Simulation summary

r2SCAN+D3(BJ) predicts that CH7N7O4 (space group Pc, No. 7) has a volume of 9 A^3/atom. Measurements on CH7N7O4 (Pc) find a volume of 9.59 Å³/atom (293 K, diffraction).